ScMnO3 in P2_1/c by r2SCAN0 (remark: not the ground state) → computed width of the largest electronic gap close to EF 3.632 eV, computed E_LUMO − E_HOMO 3.632 eV, maximum atom-resolved spin moment 3.812 μ_B [lab value: ScMnO3 (hexagonal YMnO3 type, P63cm): ordered moment 4 μB (for Mn, approximate, neutron diffraction)]
rutile SnO2 in P42/mnm by DD-RSH-CAM+SOC → computed width of the largest electronic gap close to EF 4.403 eV, computed E_LUMO − E_HOMO 4.403 eV [lab value: band gap 3.5 eV (n-type electrode)]
Li4OsH6 in R-3c, Co_Os defect, 1 in 4 by vdW-DF-cx → computed width of the largest electronic gap close to EF 1.793 eV, computed E_LUMO − E_HOMO 0.000 eV
CsLaIn2Br6 in R3, neutral Li_i defect, 40-atom cell by hybrid DFT (HSE06) → computed width of the largest electronic gap close to EF 3.252 eV, computed E_LUMO − E_HOMO 0.000 eV
AlB4N5 in I-4 by hybrid DFT (HSE06) → computed width of the largest electronic gap close to EF 5.305 eV, computed E_LUMO − E_HOMO 5.305 eV
ordered AlP0.6Sb0.4 in Imm2, neutral V_P defect (site 1 of 2), 50-atom cell by AM05 → computed width of the largest electronic gap close to EF 0.404 eV, computed E_LUMO − E_HOMO 0.000 eV
tetragonal BaWO4 by hybrid DFT (HSE06) → computed width of the largest electronic gap close to EF 6.416 eV, computed E_LUMO − E_HOMO 6.416 eV
AgPS in Pnma, Se_S defect, 1 in 8 by GW (G0W0@r2SCAN) → computed width of the largest electronic gap close to EF 0.669 eV, computed E_LUMO − E_HOMO 0.669 eV
ScAgTe2 in P-3m1, Se_Te defect, 25% Se by r2SCAN+SOC → computed width of the largest electronic gap close to EF 0.217 eV, computed E_LUMO − E_HOMO 0.217 eV
Ba2MgB2S6 in C2/m by hybrid DFT (HSE06) → computed width of the largest electronic gap close to EF 2.767 eV, computed E_LUMO − E_HOMO 2.767 eV
rock-salt RbBr by DFT (PBEsol) → computed width of the largest electronic gap close to EF 4.226 eV, computed E_LUMO − E_HOMO 4.226 eV [lab value: optical gap 6.6 eV (lowest absorption peak)]
ordered In0.25Al0.75As0.75Sb0.25 in P1, neutral Sb_Al defect (next to 2 As and 2 Sb), 32-atom cell by DFT (PBEsol) → computed width of the largest electronic gap close to EF 0.584 eV, computed E_LUMO − E_HOMO 0.000 eV
LaBi2AlO6 in R3, Sr_La defect, 1 in 4 by DD-r2SCANH → computed width of the largest electronic gap close to EF 2.340 eV, computed E_LUMO − E_HOMO 1.548 eV, total spin moment per cell 1 μ_B, maximum atom-resolved spin moment 0.156 μ_B
CsK2Br3 in P-3m1, Se_Br defect (next to 6 K), 1 in 12 by hybrid DFT (HSE06) → computed width of the largest electronic gap close to EF 2.554 eV, computed E_LUMO − E_HOMO 1.692 eV, total spin moment per cell 1 μ_B
InAl5As6 in P1, neutral O_i defect, 36-atom cell by DFT (r2SCAN) → computed width of the largest electronic gap close to EF 1.848 eV, computed E_LUMO − E_HOMO 1.848 eV
MgCdZn2O4 in P-42m, neutral Mg-on-Zn antisite, 32-atom cell by hybrid DFT (HSE06) → computed width of the largest electronic gap close to EF 2.542 eV, computed E_LUMO − E_HOMO 2.542 eV